Crystal  Symmetry  System  Functional  Remark  Result  lab value
SnSi₅  P3m1  +1% equibiaxial strain in (0001), other strain components zero  LDA  -  strain energy 2.495 meV/atom; half-trace of the in-plane stress tensor (compression negative) 1.917 GPa  -
ZnSiN₂  P-6m2  pressurized to 3 GPa  PBE+rVV10L  -  average DOS within approximately ±0.2 eV of the Fermi level 0.264 states/eV per atom; average band velocity magnitude at EF 5.178 10⁵ m/s  -
YLiTe₂  R3m  -  WC  -  directionally averaged hole effective mass (harmonic mean) 1.039 m0  -
rutile (TiO₂)  -  -  GW (G₀W₀@PBE)  -  computed minimum direct band gap 3.166 eV  smallest direct gap = 3.2 eV (rutile)
LuLaGeI₂  -  free-standing 2D crystal  PBEsol  doubtful  ionization potential (IP) 4.56 eV  -
ordered PbHf₀.₅Ti₀.₅O₃  I4mm  -  mBJ  -  computed minimum direct band gap 3.385 eV  -
ScRb₃Cl₆  Fm-3m  -  BLYP  -  V/N 35.3 Å³ per atom  volume = 30.52 Å³/atom (293 K, diffraction)
Hg₆SSe₅  R3  at the lattice parameters of Cd₆SSe₅  PBE0  -  computed band gap 0.71 eV  -
PtSe₂  -  free-standing 2D crystal  PET-OMat-S (machine-learned potential)  -  mean 2D Young's modulus 54.73 N/m  -
ordered Sn₀.₂₅Si₀.₂₅Ge₀.₅  P3m1  (0001)-plane biaxial strain: +1.6%  GFN1-xTB (tight binding)  -  strain energy 4.670 meV/atom; half-trace of the in-plane stress tensor (compression negative) 1.786 GPa  -
hexagonal NiMg₂  P6₂22  (11-20)-plane biaxial strain: -1%  MACE-MPA-0 (machine-learned potential)  -  V/N 17.1 Å³ per atom  unstrained NiMg2 (P6222): volume = 17.25 Å³/atom (diffraction)
ordered W₀.₅Mo₀.₅Se₀.₅Te₁.₅  P3m1  -  rev-vdW-DF2  -  a 3.477 Å; c-axis length 13.81 Å; ρ 8.515 g/cm3; average nearest-neighbor distance ⟨dNN⟩ 2.675 Å; min. Te–1NN distance 2.726 Å; maximum distance from Te to its first-shell neighbors 2.731 Å  -
NbBaSb₂  I4/mmm  -  SevenNet-l3i5 (machine-learned potential)  -  Voigt–Reuss–Hill shear modulus 13.05 GPa; polycrystalline Young's modulus (Hill) 36.00 GPa; elastic tensor component C11 70.04 GPa; elastic tensor component C12 47.11 GPa; elastic tensor component C13 37.80 GPa; elastic tensor component C33 64.36 GPa  -
ordered W₀.₂₅Mo₀.₇₅C  Pmm2  (001)-plane biaxial strain: +2.4%  r²SCAN  -  V/N 10.8 Å³ per atom  -
ordered GaTe₀.₅Se₀.₂₅S₀.₂₅  P3m1  (0001)-plane biaxial strain: -1.2%  PBEsol0  -  computed minimum direct band gap 1.639 eV  -
InSc3O6  Cm  -  RPBE  doubtful: it includes the strain energy of another functional's geometry  heat of formation -2.84 eV atom⁻¹  -
Ni3In3Sn2  Pm  -  WC  -  average DOS within approximately ±0.2 eV of the Fermi level 0.442 states/eV per atom  -
CdMg₂Cu₃Sb₄  P-42m  pressurized to 6 GPa  PBEsol  -  computed band gap 0.00 eV  -
beta-Cu₂BaS₂  -  -  PET-MAD-S 1.6 (machine-learned potential)  -  V/N 19.0 Å³ per atom  Cu2BaS2 (Pnma): volume = 19.51 Å³/atom (diffraction)
Al₂BiScO₆  R3  -0.8% [0001] uniaxial strain  PBE  -  min. optical phonon freq. at Γ (imag. as negative) 124.8 cm-1; average electronic part of the relative permittivity 5.268; zero-frequency electronic refractive index (directional average) 2.295; ne − no -0.021  -
ordered Na₀.₅Li₀.₅TaO₃  R3  -  MACE-MPA-0 (machine-learned potential)  -  Voigt–Reuss–Hill shear modulus 70.69 GPa; polycrystalline Young's modulus (Hill) 172.7 GPa; elastic tensor component C11 200.6 GPa; elastic tensor component C12 41.03 GPa; elastic tensor component C13 60.81 GPa; elastic tensor component C33 206.4 GPa  -
SnGaO₂  R-3m  pressurized to 7.5 GPa  r²SCAN  -  average DOS within approximately ±0.2 eV of the Fermi level 0.088 states/eV per atom  -
TaAg₂SbO₆  R-3  -  WC  -  computed minimum direct band gap 1.623 eV  -
Cu2SbBr  P3m1  -  PET-MAD-S 1.6 (machine-learned potential)  doubtful: it includes the strain energy of another functional's geometry  heat of formation -0.06 eV atom⁻¹  -
rock salt CsCl  Fm-3m  -1% [110] uniaxial strain  PET-OMAD-S (machine-learned potential)  -  strain energy 0.184 meV/atom; stress along the uniaxial loading direction (positive for tension) -0.135 GPa  -
Ir₇PtGe₇Si  Cm  -  MACE-MPA-0 (machine-learned potential)  -  V/N 15.8 Å³ per atom  -
ordered W₀.₅Mo₀.₅STe  -  free-standing 2D crystal, isotropic in-plane strain of +4.8%  GLLB-SC  -  directionally averaged hole effective mass (harmonic mean) 2.042 m0  -
Sc2GaN3  P-3m1  -  r²SCAN  -  computed minimum direct band gap 2.382 eV  -
Zn₂AuMn₃  P-3m1  -  PBE  -  magnetic moment 1.75 Bohr magnetons per atom  -
h-MgO  P63/mmc  -  SevenNet-0 (machine-learned potential)  -  V/N 11.4 Å³ per atom  MgO (Fm-3m): volume = 9.35 Å³/atom (300 K, diffraction)
Na3AgS2  Ibam  -  PBEsol  -  a 6.356 Å; b-axis length 12.44 Å; c-axis length 6.906 Å; ρ 2.931 g/cm3; average nearest-neighbor distance ⟨dNN⟩ 2.556 Å; min. S–1NN distance 2.357 Å  a = 6.38, b = 12.581, c = 6.896 Å (diffraction, on the paper's own axes)
Sc₂LaS₄Cl  P4/mmm  -  r²SCAN  -  electron effective mass 0.71 m0  -